Simulation summary

CaCl2-type platinum dioxide | LDA | theoretical widest DOS gap near the Fermi level EF 0.478 eV | theoretical HOMO-LUMO gap 0.478 eV; vs experimental value: PtO2 (P-3m1): band gap 1.3 eV (film, optical)
YInSe2 (R-3m), neutral Se vacancy, 28-atom cell | B3PW91 | theoretical widest DOS gap near the Fermi level EF 1.617 eV | theoretical HOMO-LUMO gap 1.617 eV
In4TeS3 (Pm, No. 6), Se on the Te site, 1-in-4 replacement | DD-RSH-CAM | theoretical widest DOS gap near the Fermi level EF 1.920 eV | theoretical HOMO-LUMO gap 1.920 eV
Hf4ZrSSe9 (P3m1, No. 156) | DD-RSH-CAM | theoretical widest DOS gap near the Fermi level EF 1.126 eV | theoretical HOMO-LUMO gap 1.126 eV
CdSn5O6 (P1, No. 1), Pb on the Sn site (site 3 of 5), 1-in-15 replacement | r²SCAN+rVV10+SOC | theoretical widest DOS gap near the Fermi level EF 0.552 eV | theoretical HOMO-LUMO gap 0.552 eV
MgTl2MnF6 (Fm-3m, No. 225) | DD-RSH-CAM | theoretical widest DOS gap near the Fermi level EF 6.560 eV | theoretical HOMO-LUMO gap 6.560 eV | highest spin magnetic moment among all atomic sites 4.569 μ_B
thortveitite-type In2Ge2O7 (C2/m) | LDA | theoretical widest DOS gap near the Fermi level EF 2.002 eV | theoretical HOMO-LUMO gap 2.002 eV; vs experimental value: band gap 4.43 eV
delafossite CuInO2 (R-3m) | r²SCAN0 | theoretical widest DOS gap near the Fermi level EF 2.654 eV | theoretical HOMO-LUMO gap 2.654 eV
K2NaCrF6 (Fm-3m, No. 225), neutral native F interstitial, 30 atoms per supercell | r²SCAN+rVV10 | theoretical widest DOS gap near the Fermi level EF 1.303 eV | theoretical HOMO-LUMO gap 1.079 eV
Rb2TiCl4Br2 (I4/mmm), Se substituting for Cl, 1 in 16 | PBEsol | theoretical widest DOS gap near the Fermi level EF 0.621 eV | theoretical HOMO-LUMO gap 0.621 eV
Cs3PdH5 (P4/mbm, No. 127), neutral Cu interstitial, 36 atoms per supercell | r²SCAN+rVV10 | theoretical widest DOS gap near the Fermi level EF 1.892 eV | theoretical HOMO-LUMO gap 0.123 eV
Cu2FeSiSe4 (Fmm2), Sb substituting for Si, 1 in 4 | HSE06 (remark: doubtful: the moment doesn't fit the electron count, so bands are partly filled on this k-mesh) | theoretical widest DOS gap near the Fermi level EF 0.270 eV | theoretical HOMO-LUMO gap 0.000 eV | cell spin magnetic moment 0.500 μ_B | highest spin magnetic moment among all atomic sites 3.476 μ_B
Ga3Al3P4As2 (Cm, No. 8), neutral Al vacancy defect (next to 3 As and 1 P), 36 atoms per supercell | PBEsol | theoretical widest DOS gap near the Fermi level EF 1.002 eV | theoretical HOMO-LUMO gap 0.000 eV
zinc-blende cadmium selenide, Hg on the Cd site, 1-in-16 replacement | r2SCAN | theoretical widest DOS gap near the Fermi level EF 0.915 eV | theoretical HOMO-LUMO gap 0.915 eV; vs experimental value: undoped CdSe (sphalerite, F-43m): band gap 1.7 eV (300 K, direct)
Tl6SBr4 (P4/mnc) | r²SCAN+rVV10 | theoretical widest DOS gap near the Fermi level EF 1.810 eV | theoretical HOMO-LUMO gap 1.810 eV
CdHg2Zn3S6 (P3m1) | HSE06 | theoretical widest DOS gap near the Fermi level EF 1.381 eV | theoretical HOMO-LUMO gap 1.381 eV